Computed values

CsCl-type RuNb; revPBE; density of states within about 0.2 eV of the Fermi level 1.632 states/eV per atom; mean Fermi velocity 3.005 10⁵ m/s
rhombohedral InBN2 (space group R3, #146), P = 10 GPa; r2SCAN+D3(BJ); volume 11.1 Å³/atom
orthorhombic PdS2 (palladium sulfide) (space group Pbca, #61); LAK; density of states within about 0.4 eV of the Fermi level 0.140 states/eV per atom
Lu2Si2O7 (space group P21/m); DFT-r2SCAN; formation energy -3.47 eV/atom
MoReS4 (molybdenum rhenium sulfide), sheet, ε_biax = +4% in plane; PET-OMAD-S (machine-learned potential); energy relative to the unstrained cell 33.12 meV/atom; mean in-plane stress, positive in tension 4.500 N/m
tetragonal TiSrO3, uniaxial strain ∥ [001]: +1%; DFT-r2SCAN; energy relative to the unstrained cell 0.976 meV/atom; uniaxial stress, positive in tension 2.629 GPa
Au2In (space group P63/mmc); rev-vdW-DF2; density of states within about 0.2 eV of the Fermi level 0.279 states/eV per atom
MnSbS2Br (space group C2/m), spins ferromagnetic; DFT-PBE; volume 24.0 Å³/atom [experimental value: MnSbS2Br (C2/m): volume = 23.38 Å³/atom (diffraction)]
tetragonal MgNbOs2C4 (magnesium niobium osmium carbide) (space group P4mm, #99); rSCAN; theoretical band gap 0.00 eV
Al3B5As8 (space group Pm); PBE+D3(BJ); formation energy 0.20 eV/atom
monoclinic SnGeSi2O8 (space group Pm, #6); TPSS (remark: doubtful: it includes the strain energy of another functional's geometry); formation energy -2.14 eV/atom
KH2PO3S (space group Cm), +1% biaxial strain in the (100) plane; DFT-PBE; electron effective mass 0.46 m_e